Simulation summary

r²SCAN predicts that B2 RuAl (+0.5% (110) biaxial strain) has an electron-phonon coupling constant λ of 0.386 and an electrons' mean free path at 300 K of 8.692 nm.

PBEsol gives W₂IrNi intermetallic (Pmmm, #47) (lattice fixed to that of W₂IrPt) an electron-phonon coupling constant λ of 0.570 and an electrons' mean free path at 300 K of 5.393 nm.

r²SCAN gives B19 WIr an electron-phonon coupling constant λ of 0.501 and an electrons' mean free path at 300 K of 7.692 nm.

r²SCAN predicts that Ti2CGe MAX phase (P63/mmc) (+0.5% biaxial strain in the (10-10) plane) has an electron-phonon coupling constant λ of 0.370 and an electrons' mean free path at 300 K of 7.226 nm.

PBEsol gives hcp Mg ([112̄0] axis strained by -3.6%, remaining dimensions unchanged) an electron-phonon coupling constant λ of 0.223 and an electrons' mean free path at 300 K of 28.02 nm. Measurements on unstrained Mg (P63/mmc) find an electron–phonon coupling constant of 0.35 (recommended thermodynamic lambda).

r²SCAN gives Pt₂Te₂SeS (Pm, #6) (remark: doubtful) an electron-phonon coupling constant λ of 0.230 and an electrons' mean free path at 300 K of 9.688 nm.

r²SCAN predicts that Mo₂PtAg intermetallic (Pmm2, #25) has an electron-phonon coupling constant λ of 0.421 and an electrons' mean free path at 300 K of 6.395 nm.

r²SCAN predicts that Ca₂Pd₂Cd intermetallic (Immm, #71) has an electron-phonon coupling constant λ of 0.199 and an electrons' mean free path at 300 K of 17.65 nm.

r²SCAN gives the tantalum niobium silicide TaNb₂Si₆ (C222, #21) an electron-phonon coupling constant λ of 0.379 and an electrons' mean free path at 300 K of 7.876 nm.

PBEsol predicts that the titanium rhodium boride Ti₂Rh₆B (Fm3̄m, #225) has an electron-phonon coupling constant λ of 0.286 and an electrons' mean free path at 300 K of 7.700 nm.

r²SCAN predicts that In₂NAs (P3m1, #156) (+3% (101̄0) biaxial strain) (remark: doubtful) has an electron-phonon coupling constant λ of 0.269 and an electrons' mean free path at 300 K of 11.12 nm.

r²SCAN gives CaYPt2 (Amm2) an electron-phonon coupling constant λ of 0.200 and an electrons' mean free path at 300 K of 13.98 nm.

r²SCAN gives TaNb2Al9 (Fmmm) (remark: doubtful) an electron-phonon coupling constant λ of 0.099 and an electrons' mean free path at 300 K of 40.10 nm.

PBEsol gives ZrTi2N (Cmmm) (on the lattice of ZrTi2O) an electron-phonon coupling constant λ of 0.200 and an electrons' mean free path at 300 K of 11.68 nm.

PBEsol gives the titanium carbide Ti₂C (Pnnm, #58) (lattice fixed to that of Sc₂C) an electron-phonon coupling constant λ of 0.532 and an electrons' mean free path at 300 K of 2.228 nm.

PBEsol predicts that ordered Hf₀.₅Zr₀.₅Mo (Fm3̄m, #225) (remark: doubtful) has an electron-phonon coupling constant λ of 2.228 and an electrons' mean free path at 300 K of 1.558 nm.

PBEsol predicts that TiRhPdCu (Pmmm) (on the lattice of ZrRhPdCu) has an electron-phonon coupling constant λ of 0.129 and an electrons' mean free path at 300 K of 18.13 nm.

r²SCAN predicts that ZrRhPdCu intermetallic (Pmmm, #47) has an electron-phonon coupling constant λ of 0.111 and an electrons' mean free path at 300 K of 30.05 nm.

PBEsol gives bcc V an electron-phonon coupling constant λ of 1.581 and an electrons' mean free path at 300 K of 1.595 nm. In experiments on it, the electron–phonon coupling constant is 0.82 (inversion of superconducting tunnelling spectra).

r²SCAN predicts that ZrZnGa intermetallic (C2/m, #12) (lattice fixed to that of ZrAuGa) has an electron-phonon coupling constant λ of 0.319 and an electrons' mean free path at 300 K of 6.533 nm.

PBEsol gives ScPtSn (F-43m) an electron-phonon coupling constant λ of 0.404 and an electrons' mean free path at 300 K of 4.752 nm.

PBEsol predicts that the magnesium silicide MgSi (P2₁/m, #11) has an electron-phonon coupling constant λ of 0.341 and an electrons' mean free path at 300 K of 12.73 nm.

r²SCAN predicts that the tantalum niobium germanide TaNbGe (Fmmm, #69) has an electron-phonon coupling constant λ of 0.697 and an electrons' mean free path at 300 K of 2.842 nm.

PBEsol predicts that Ta₂NbRe intermetallic (Fm3̄m, #225) has an electron-phonon coupling constant λ of 0.378 and an electrons' mean free path at 300 K of 10.58 nm.